First-principles data

B2 MnPd (Pm-3m, #221)
functional: PET-OMat-S (machine-learned potential)
remark: not the ground state
volume: 15.2 Å³ per atom
experimental value: volume 15.63 Å³/atom (diffraction)

tetragonal AuAsO4 (I-4, #82)
functional: HSEsol
volume: 13.4 Å³ per atom

triclinic MnW2Co3Pt3Ni3 (P-1, #2)
functional: r2SCAN
volume: 12.8 Å³ per atom

CoAgTe4 (P2/m), at 1.5 GPa
functional: LDA
volume: 23.4 Å³ per atom